Computed values

1. orthorhombic Fe2Ru(100) surface [Fmmm], 7.2 Å film: PBE net spin moment 1.84 μ_B/atom
2. trigonal Bi2VMn(11-20) surface [P-3m1], 8.4 Å film: PBE net spin moment 1.43 μ_B/atom
3. cubic SnFe3 [Fm-3m]: PBEsol net spin moment 1.53 μ_B/atom; vs observed: SnFe3 (P63/mmc): net moment 1.7 μB/atom (at 2 K, by SQUID magnetometry, on a single crystal)
4. orthorhombic Al3Co6TaTi2 [Pmm2]: LDA net spin moment 0.00 μ_B/atom